Q: What does DFT (PBEsol) give for a Zn atom occupying a Ga lattice site (site 2 of 2) in defect chalcopyrite Ga2MnS4 (25% Zn)?
A: The theoretical widest gap in the density of states around EF is 0.612 eV and the theoretical energy separation between the highest filled and lowest empty states is 0.000 eV.
Measurements on undoped Ga2MnS4 (I-4) find a band gap of 3.75 eV (single crystal, along c, spectroscopic ellipsometry).